{"formula": "Mg2TeBr2", "sg": "R-3m", "xc": "vdW-DF-cx", "formation energy per atom [eV per atom]": -1.24}
{"formula": "Ce2Fe9Al8", "sg": "R-3m", "xc": "GGA-PBE", "formation energy per atom [eV per atom]": -0.28}
{"formula": "FeTcO3", "sg": "Pna21", "xc": "r²SCAN+U", "formation energy per atom [eV per atom]": -1.62}
{"formula": "RbCdInSb2", "sg": "I-4m2", "xc": "HSEsol", "formation energy per atom [eV per atom]": -0.32}
{"formula": "At2ICl", "sg": "Pm", "xc": "r²SCAN+rVV10", "formation energy per atom [eV per atom]": -0.15}
{"formula": "K2CdO2", "sg": "Pbcn", "xc": "r²SCAN+rVV10", "formation energy per atom [eV per atom]": -1.33}
{"formula": "hcp iron monohydride", "xc": "r²SCAN", "formation energy per atom [eV per atom]": 0.07}
{"formula": "TmAg4Al", "sg": "R3m", "xc": "r²SCAN", "formation energy per atom [eV per atom]": -0.25}
{"formula": "BaPdAl2Sn", "sg": "P4/nmm", "xc": "r²SCAN+rVV10", "formation energy per atom [eV per atom]": -0.52}
{"formula": "Na2LaBiO4", "sg": "C2", "xc": "r²SCAN+rVV10", "formation energy per atom [eV per atom]": -2.22}
{"formula": "EuGa2Se4", "sg": "Cccm", "xc": "r²SCAN", "formation energy per atom [eV per atom]": -1.20}
{"formula": "Li2RhIn", "sg": "Pmmm", "xc": "r²SCAN+rVV10", "formation energy per atom [eV per atom]": -0.33}
{"formula": "Li3RuO4", "sg": "I-43m", "xc": "r²SCAN", "formation energy per atom [eV per atom]": -1.80}
{"formula": "NiZrS2", "sg": "C2/m", "xc": "r²SCAN+rVV10", "formation energy per atom [eV per atom]": -1.35}
{"formula": "Li2Eu2H5F", "sg": "P4/mmm", "xc": "r²SCAN", "formation energy per atom [eV per atom]": -1.10}
{"formula": "CsGaF4", "sg": "P4/mmm", "xc": "PBE0", "formation energy per atom [eV per atom]": -2.90}
{"formula": "RbSrLaI6", "sg": "P312", "xc": "r²SCAN+rVV10", "formation energy per atom [eV per atom]": -1.75}
{"formula": "SrAlPbH", "sg": "P3m1", "xc": "r²SCANh", "formation energy per atom [eV per atom]": -0.49}
{"formula": "(NO)(SO3Cl)", "sg": "P21/c", "xc": "r²SCAN+D4", "formation energy per atom [eV per atom]": -0.71}
{"formula": "FePd2Cd", "sg": "I4/mmm", "xc": "r²SCAN", "formation energy per atom [eV per atom]": -0.21}
{"formula": "1T-platinum diselenide", "sg": "P-3m1", "xc": "GGA-PBEsol", "formation energy per atom [eV per atom]": -0.41}
{"formula": "Pr5Th3S6", "sg": "R-3m", "xc": "r²SCAN+rVV10", "formation energy per atom [eV per atom]": -1.80}
{"formula": "copper germanium selenide", "sg": "P3", "xc": "r²SCAN", "formation energy per atom [eV per atom]": -0.21, "expt.": "Cu2GeSe3 (Cc): formation enthalpy = -173.9 kJ/mol (powder, 298 K, EMF with a solid Cu+ electrolyte)"}
{"formula": "KAuTe", "sg": "Cmcm", "xc": "r²SCAN", "formation energy per atom [eV per atom]": -0.75}
{"formula": "Li5Co4O9", "sg": "P-3m1", "xc": "r²SCAN+U", "formation energy per atom [eV per atom]": -1.65}
{"formula": "Cs18Cu5O6Te6", "sg": "P1", "xc": "r²SCAN", "formation energy per atom [eV per atom]": -1.16}
{"formula": "TlTmTe2", "sg": "R-3m", "xc": "r²SCAN+rVV10", "formation energy per atom [eV per atom]": -1.20}
{"formula": "Ca2YH7", "sg": "Immm", "xc": "GGA-PBE", "formation energy per atom [eV per atom]": -0.55}
{"formula": "LiNi2MnO4", "sg": "I4/mcm", "xc": "r²SCAN+U", "formation energy per atom [eV per atom]": -1.64}
{"formula": "BiGaO3", "sg": "P4mm", "xc": "r²SCAN", "formation energy per atom [eV per atom]": -1.67}
{"formula": "Ce2Rh3Si5", "sg": "Ibam", "xc": "r²SCAN", "formation energy per atom [eV per atom]": -1.01}
{"formula": "Ag3Ti2F14", "sg": "C2/m", "xc": "r²SCAN+U", "formation energy per atom [eV per atom]": -2.49}